HSEsol gives boron substituting for carbon (BC) (next to 1 Si) in hexagonal PbSi<sub>2</sub>C<sub>3</sub> [#186] (substitution level 1/18) (remark: doubtful: the moment doesn't fit the electron count, so bands are partly filled on this k-mesh) a calculated widest gap near the Fermi level of 0.206 eV, a calculated gap between filled and empty levels of 0.000 eV, a net spin moment of the cell of 0.555 μB and a largest spin moment on one atom of 0.096 μB.
DFT-PBEsol predicts that β-NaBH<sub>4</sub> [#137] (remark: doubtful) has a lattice constant a of 4.275 Å and a lattice constant c of 5.817 Å. As measured, it has a = 4.332, c = 5.869 Å (10 K, neutron powder diffraction).
DFT-PBE predicts that Al substituting for Si (site 3 of 4) in SiO2 [P1] (1 in 8) has a net spin moment of the cell of 1 μB and a largest spin moment on one atom of 0.236 μB.
DFT-PBE predicts that a neutral nickel vacancy defect (VNi) (next to 8 Ni and 4 Pt) in tetragonal FePtNi<sub>6</sub> [#123] (32 atoms per supercell, pure elements as reference) (remark: doubtful: it includes the strain energy of another functional's geometry) has a formation energy of 1.00 eV.
HSE06@PBE gives gallium substituting for indium (GaIn) in rhombohedral InF<sub>3</sub> [#167] (substitution level 1/8) a calculated widest gap near the Fermi level of 6.350 eV and a calculated gap between filled and empty levels of 6.350 eV. Experiment gives undoped InF3 (R-3c) a band gap of 8.2 eV.
DFT (r2SCAN) gives the (100) surface of MnP-type IrSi [Pnma] (11.1 Å film) a density of states within about 0.2 eV of the Fermi level of 0.580 states/eV per atom.
DFT-PBEsol predicts that a neutral iron vacancy defect (VFe) in cubic Fe<sub>3</sub>Ag [#221] (32-atom simulation cell) has a density of states within about 0.4 eV of the Fermi level of 0.986 states/eV per atom, a spin polarisation near the Fermi level of -52.48 % and a largest spin moment on one atom of 2.670 μB.
DFT-PBEsol predicts that neutral interstitial gallium (Ga<sub>i</sub>) in tetragonal Ga<sub>2</sub>S<sub>2</sub>Te [#109] (30 atoms per supercell, pure elements as reference) has a formation energy of 1.77 eV.
PBE0@PBE gives orthorhombic Li<sub>2</sub>Bi<sub>2</sub>Se<sub>3</sub>S(100) [#44] (5.6 Å thick film) an electron affinity of 3.34 eV.
DFT-PBE predicts that orthorhombic BaSrZn<sub>2</sub>O<sub>2</sub>S<sub>2</sub>(010) [#38] (5.8 Å thick film) has an ionization potential of 4.35 eV.
DFT-PBE predicts that Mg substituting for Zn in TiZnGa2 [P4/mmm] (1 in 8) has a density of states within about 0.4 eV of the Fermi level of 0.346 states/eV per atom.
DFT-PBEsol predicts that an atomically thin sheet of SnSb<sub>2</sub>Te<sub>4</sub> (+1% in-plane biaxial strain) has a lattice constant a of 4.322 Å and a height between the outermost atoms of 10.88 Å.
DFT-PBE gives rock-salt MgS [Fm-3m] a static dielectric constant of 16.0. In the lab, it shows a static permittivity of 11 (rock salt).
MACE-MPA-0 (machine-learned potential) gives orthorhombic CoCuSi<sub>2</sub> [#26] a volume of 12.3 Å³ per atom.
DFT-PBEsol gives monoclinic TiV<sub>3</sub>Pd<sub>4</sub>Si<sub>4</sub> [#6] a density of 7.384 g/cm³, a mean distance to the nearest neighbour of 2.424 Å, a lattice constant a of 6.120 Å, a lattice constant b of 3.735 Å, a lattice constant c of 7.267 Å and a β of the conventional cell of 90.27 °.
DFT-PBEsol predicts that the (101) surface of ZnGa2S4 [I-42m] (9.3 Å film) has an ionization potential of 6.28 eV.
SevenNet-0 (machine-learned potential) predicts that trigonal VSiC<sub>2</sub> [#156] has an elastic constant C44 of 40.39 GPa and a Poisson's ratio (Hill average) of 0.373.
MACE-MPA-0+D3(BJ) (machine-learned potential) predicts that orthorhombic GeC<sub>2</sub>O<sub>6</sub> [#21] has a volume of 10.6 Å³ per atom.
DFT (r2SCAN) gives gallium substituting for silicon (GaSi) (next to 2 Ge, 1 Ir and 5 Ni) in monoclinic IrNi<sub>3</sub>GeSi<sub>3</sub> [#6] (substitution level 1/12) (remark: doubtful: it includes the strain energy of another functional's geometry) a substitution energy of 0.18 eV.
PET-OMat-S (machine-learned potential) predicts that Y2Sc3AlN6 [C2/m] has a volume of 12.2 Å³ per atom.
HSE06@PBE gives the (110) surface of K2NaAlF6 [Fm-3m] (11.5 Å film) a calculated smallest direct gap of 7.512 eV.
DFT-PBE predicts that a neutral oxygen vacancy defect (Va<sub>O</sub>) (site 3 of 3) in monoclinic CaV<sub>2</sub>O<sub>6</sub> [#12] (27-atom simulation cell) has a net spin moment of the cell of 2 μB.
DFT-PBEsol predicts that cubic Na<sub>3</sub>AsS<sub>4</sub>(001) [#217] (14.0 Å thick film) has a surface energy of 0.30 J/m².
DFT-PBE gives orthorhombic OsS<sub>2</sub>(100) [#58] (13.5 Å thick film) a calculated band gap of 0.00 eV. In the lab, bulk OsS2 (pyrite, Pa-3) shows an optical gap of 2.0 eV (polycrystal).
DFT-PBE predicts that the (110) surface of TaP [I41md] (5.9 Å film) has a work function of 3.83 eV.
PET-OMAD-S (machine-learned potential) predicts that CrSi2-type HfSn<sub>2</sub>(0001) (10.3 Å thick film) has a surface energy of 1.23 J/m².
WC predicts that cubic Be<sub>4</sub>NiSi [#216] (remark: doubtful) has a density of states within about 0.4 eV of the Fermi level of 0.254 states/eV per atom.
vdW-DF-C09 gives a neutral tin vacancy defect (VSn) (next to 2 Ge and 2 Sn) in monoclinic Sn<sub>3</sub>Ge<sub>8</sub>C [#6] (24-atom simulation cell) a density of states within about 0.4 eV of the Fermi level of 0.243 states/eV per atom.
hybrid DFT (HSE06) predicts that CdTe(110) (11.7 Å thick film) has a calculated smallest direct gap of 1.981 eV. Experiment gives bulk CdTe (F-43m) a band gap of 1.4 eV (298 K, direct).
PBE0 predicts that a neutral oxygen vacancy defect (VO) (site 1 of 4) in monoclinic LuScSi<sub>2</sub>O<sub>7</sub> [#5] (33-atom simulation cell) has a calculated widest gap near the Fermi level of 5.079 eV and a calculated gap between filled and empty levels of 5.079 eV.
DFT-PBE gives C49 TiSi<sub>2</sub>(001) (8.9 Å thick film) a surface energy of 1.60 J/m².
DFT (LDA) gives L21 MnNi<sub>2</sub>Ge(110) (6.2 Å thick film) a net magnetic moment of 1.11 μB per atom.